C24H16N2 (P-1): calculated and measured properties

### Volume
| source | value | notes |
|---|---|---|
| r²SCAN+rVV10 | 9.66 Å³/atom | calculated |
| experiment | 10.53 Å³/atom | 293 K, diffraction |